Calculated properties

formula & symmetry & theory & longitudinal speed of sound in a polycrystal [km/s] & transverse speed of sound in a polycrystal [km/s] & elastic Debye temperature [K] & measured \\
\hline
molybdenum phosphide & P6$_{3}$/mmc, No. 194 & PBEsol & 7.723 & 4.574 & 623.5 & MoP (hexagonal WC-type, P-6m2): Debye temperature 573 K (single crystal, calorimetric, specific heat) \\
Ca$_{2}$AgIn & Fm$\bar{3}$m, No. 225 & SevenNet-0 (machine-learned potential) & 3.495 & 1.734 & 191.9 & - \\
Mg$_{5}$ZnS$_{2}$Se$_{2}$Te$_{2}$ & P1, No. 1 & PBEsol & 4.458 & 2.146 & 241.7 & - \\
AlB$_{3}$P$_{2}$As$_{2}$ & Cmm2, No. 35 & PBEsol & 8.016 & 4.887 & 656.1 & - \\
HfMoV$_{4}$ & F$\bar{4}$3m, No. 216 & PET-OMat-S (machine-learned potential) & 4.917 & 2.026 & 275.2 & - \\
KNaBaSn & F$\bar{4}$3m, No. 216 & PET-OMat-S (machine-learned potential) & 2.815 & 1.536 & 153.4 & - \\
IrRu7 & Fm-3m & PET-MAD-S 1.6 (machine-learned potential) & 5.899 & 3.434 & 474.3 & - \\
ordered Ba$_{0.5}$Sr$_{0.5}$Al$_{2}$S$_{2}$Se$_{2}$ & C222, No. 21 & HSE12s & 4.170 & 2.394 & 265.7 & - \\
RhAgCu$_{4}$ & F$\bar{4}$3m, No. 216 & PET-MAD-S 1.6 (machine-learned potential) & 4.761 & 2.441 & 348.1 & - \\
Zr8CuRuRh2 & I4/mmm & PBEsol & 5.125 & 2.595 & 326.7 & - \\
Mo$_{2}$TaVC$_{2}$ & Cm, No. 8 & PBEsol & 5.862 & 2.581 & 376.2 & - \\
MgFeO$_{2}$ & P4/mmm, No. 123 & PBEsol & 7.583 & 4.101 & 643.1 & - \\